Simulation summary

W<sub>2</sub>Mo<sub>2</sub>S<sub>3</sub>Se<sub>5</sub> (space group P3m1), -3% (0001) biaxial strain | HSE06@PBE | calculated minimum vertical band gap: 1.944 eV
GaAl<sub>3</sub>O<sub>6</sub> (space group Cm), uniaxial [001] strain of +1.6% | PW91 | atomic volume: 10.1 Å³/atom
Na2NiSn3 (space group P63/mmc) | PBE | calculated E<sub>CBM</sub> − E<sub>VBM</sub> over the mesh k-points only (may exceed the true E<sub>g</sub>, taken as 0 if below 0.1 eV): 0.00 eV
ZrTe<sub>5</sub>, atomically thin sheet, biaxially strained in plane by +0.8% | LDA (remark: doubtful) | work function φ: 4.71 eV
w-AlN, -2.4% (0001) biaxial strain | mBJ | calculated minimum vertical band gap: 5.875 eV [lab value: unstrained AlN (2H, P63mc): band gap 6.2 eV (300 K)]
TaOS (space group Pmn2<sub>1</sub>) | LDA | atomic volume: 14.9 Å³/atom
Hf<sub>2</sub>ZrTiO<sub>8</sub> (space group Pmm2), -1% (001) biaxial strain | PBE | longest Zr–X distance (X = first-shell neighbor): 2.150 Å | out-of-plane strain ε<sub>⊥</sub> for the (001) orientation: 1.578 %
rock-salt SrO (space group Fm-3m) | PBE | atomic volume: 17.5 Å³/atom [lab value: volume 17.19 Å³/atom (298 K, diffraction)]
Ca3Y3Sn2 (space group Pmmm) | PBE | lowest ω<sub>opt</sub>(Γ) (< 0 if imaginary): 65.77 cm^-1
TiVSiGe (space group Pm) | PBEsol | shortest Ge nearest-neighbour distance: 2.543 Å | longest Ge–X distance (X = first-shell neighbor): 2.952 Å
In<sub>3</sub>P<sub>2</sub>As (space group Pmn2<sub>1</sub>) | GFN1-xTB (tight binding) | atomic volume: 27.0 Å³/atom
InAlAsSb (space group P3m1) | PBE+D3(BJ) | C<sub>44</sub>: 21.13 GPa | Hill-averaged Poisson ratio: 0.285 | Vickers hardness (empirical model): 4.043 GPa | v<sub>L</sub> (polycrystal): 4.283 km s⁻¹ | polycrystalline transverse sound velocity: 2.349 km s⁻¹ | θ<sub>D</sub>^el: 253.9 K
MoReSe<sub>4</sub> (space group Cm) | rev-vdW-DF2 | average distance from the Se site to its 3 nearest neighbors: 2.545 Å
Al<sub>2</sub>NP (space group R3m) | HSE06 | calculated band gap: 0.30 eV
LiAg<sub>3</sub>Pd<sub>2</sub>H<sub>4</sub> (space group Amm2) | PBE | atomic volume: 11.4 Å³/atom
TiWO<sub>5</sub> (space group I4mm), P = 16 GPa | GW (G₀W₀@PBEsol) | calculated minimum vertical band gap: 2.380 eV
Bi<sub>2</sub>FeAlO<sub>6</sub> (space group C2/m), P = 4 GPa | PBE+U (remark: doubtful: the result may owe much to the strain of another method's geometry) | calculated band gap: 0.00 eV
Sr<sub>3</sub>IrMnO<sub>7</sub> (space group I4mm) | r2SCAN | net spin moment: 0.39 μB/atom
CaAuAs (space group P6<sub>3</sub>/mmc) | SevenNet-0 (machine-learned potential) | arithmetic mean of the Voigt and Reuss shear moduli: 12.62 GPa | E<sub>VRH</sub>: 35.27 GPa | C<sub>11</sub>: 105.2 GPa | C<sub>12</sub>: 87.39 GPa | C<sub>13</sub>: 34.66 GPa | C<sub>33</sub>: 54.74 GPa
NaAgO (space group I4/mmm) | r2SCAN | electron effective mass m*: 0.57 m0
HfTiS<sub>2</sub>Se<sub>2</sub>, atomically thin sheet, biaxially strained in plane by +1.5% | PBEsol | ionization potential: 5.68 eV
PtFeNi<sub>6</sub> (space group Cmmm) | SevenNet-0 (machine-learned potential) | atomic volume: 11.5 Å³/atom
Co<sub>2</sub>NiSi<sub>6</sub> (space group I4/mmm), +1.6% (110) biaxial strain | LAK | calculated band gap: 0.00 eV
Pt4GeSi3 (space group Pmc21) | PET-OMAD-S (machine-learned potential) | arithmetic mean of the Voigt and Reuss shear moduli: 60.44 GPa | E<sub>VRH</sub>: 163.1 GPa | Hill-averaged Poisson ratio: 0.349 | v<sub>L</sub> (polycrystal): 4.510 km s⁻¹ | polycrystalline transverse sound velocity: 2.172 km s⁻¹ | θ<sub>D</sub>^el: 293.6 K
Cs2PbSnCl6 (space group P4/m) | PBEsol | electron effective mass m*: 0.23 m0
CoNbSe<sub>4</sub> (space group P-6m2) | LDA (remark: doubtful: it includes the strain energy of another functional's geometry) | ΔH<sub>f</sub>: -0.53 eV/atom
L10 PtPd (space group P4/mmm) | PBE | C<sub>33</sub>: 258.5 GPa | C<sub>44</sub>: 73.18 GPa
α-PbO2-type SnO<sub>2</sub> (space group Pbcn) | PBEsol (remark: doubtful) | static k value: 12.8 [lab value: SnO2 (cassiterite, P42/mnm): static permittivity 14 (natural mineral, dielectric-liquid separation method)]
ZrW2N3 (space group Immm) | PBE | DOS near E<sub>F</sub> (about ±0.2 eV): 0.461 states/eV per atom
Mg5AgAuZn5 (space group Pm), -1% biaxial strain in the (010) plane | PBEsol | longest Zn–X distance (X = first-shell neighbor): 3.093 Å | out-of-plane strain ε<sub>⊥</sub> for the (010) orientation: 1.453 %
GeSi<sub>11</sub> (space group Cm), -1.6% (001) biaxial strain | LDA | total energy per atom referenced to zero strain: 6.281 meV atom⁻¹ | half-trace of the in-plane stress tensor (compression negative): -3.246 GPa
TaNbCN (space group Pmm2), +1.2% biaxial strain in the (010) plane | PBEsol | calculated band gap: 0.00 eV